DFT results

MACE-MPA-0 (machine-learned potential) gives Sc4C3N in Pm-3m a G_VRH of 77.09 GPa, a VRH-averaged elastic modulus E of 198.3 GPa, a maximum zone-centre phonon frequency ω_max of the modelled cell of 503.1 cm^-1, a mixing enthalpy with respect to Fm-3m ScN and Fm-3m ScC of 55.13 meV/atom, a Poisson's ratio (Voigt–Reuss–Hill average) of 0.286 and a vL (polycrystal) of 8.241 km s⁻¹.
SevenNet-l3i5 (machine-learned potential) predicts that zinc-blende cadmium(II) selenide has a G_VRH of 13.74 GPa, a VRH-averaged elastic modulus E of 37.39 GPa, an elastic stiffness coefficient c11 of 55.41 GPa, an elastic stiffness coefficient c12 of 39.18 GPa, an elastic stiffness coefficient c44 of 19.56 GPa and a Poisson's ratio (Voigt–Reuss–Hill average) of 0.360. Measurements on CdSe (F-43m) find a Young's modulus of 53 GPa (film, on GaSb (211)B substrate, nanoindentation). Measurements on CdSe (P63mc) find a shear modulus of 15.3 GPa and a Poisson's ratio of 0.38 (polycrystal, 295 K, from pulse-echo speeds of sound).